Calculated properties

## SiGe (space group R-3m)
LAK results
Voigt–Reuss–Hill shear modulus: 64.70 GPa
VRH Young's modulus: 153.4 GPa
elastic stiffness c11: 175.3 GPa
elastic stiffness c12: 39.21 GPa
elastic stiffness c13: 29.97 GPa

## cubic CsMnF3 (space group Pm-3m)
r2SCAN meta-GGA results
remark: not the ground state
Voigt–Reuss–Hill shear modulus: 34.43 GPa
VRH Young's modulus: 89.07 GPa
elastic stiffness c11: 114.9 GPa
elastic stiffness c12: 50.48 GPa
elastic stiffness c44: 35.98 GPa
largest single-site spin moment (m_max): 4.632 μB
measured: ordered moment = 4.77 μB (for Mn, 10 K, neutron powder diffraction)

## half-Heusler ThNiSn
AM05 results
Voigt–Reuss–Hill shear modulus: 52.77 GPa
VRH Young's modulus: 136.2 GPa
elastic stiffness c11: 233.1 GPa
elastic stiffness c12: 46.04 GPa
elastic stiffness c44: 35.26 GPa

## MnPd5Ni6 (space group P4/mmm)
MACE-MPA-0 (machine-learned potential) results
Voigt–Reuss–Hill shear modulus: 66.97 GPa
VRH Young's modulus: 177.1 GPa
elastic stiffness c11: 251.3 GPa
elastic stiffness c12: 85.48 GPa
elastic stiffness c13: 153.4 GPa
elastic stiffness c33: 209.3 GPa

## TaNbN2 (space group P-6m2)
PET-MAD-S 1.6 (machine-learned potential) results
Voigt–Reuss–Hill shear modulus: 184.3 GPa
VRH Young's modulus: 445.9 GPa
elastic stiffness c11: 492.2 GPa
elastic stiffness c12: 180.3 GPa
elastic stiffness c13: 92.15 GPa
elastic stiffness c33: 589.9 GPa

## Pt4Co2Ge3 (space group Amm2)
PET-OMat-S (machine-learned potential) results
Voigt–Reuss–Hill shear modulus: 43.73 GPa
VRH Young's modulus: 121.2 GPa

## Cs4RhPtF12 (space group P-3m1)
DFT (PBE) results
Voigt–Reuss–Hill shear modulus: 6.28 GPa
VRH Young's modulus: 16.59 GPa
elastic stiffness c11: 34.03 GPa
elastic stiffness c12: 14.34 GPa
elastic stiffness c13: 8.31 GPa
elastic stiffness c33: 17.96 GPa

## InGa2AlO6 (space group R3)
MACE-MPA-0 (machine-learned potential) results
Voigt–Reuss–Hill shear modulus: 84.92 GPa
VRH Young's modulus: 220.7 GPa
elastic stiffness c11: 334.8 GPa
elastic stiffness c12: 148.6 GPa
elastic stiffness c13: 103.8 GPa
elastic stiffness c33: 284.6 GPa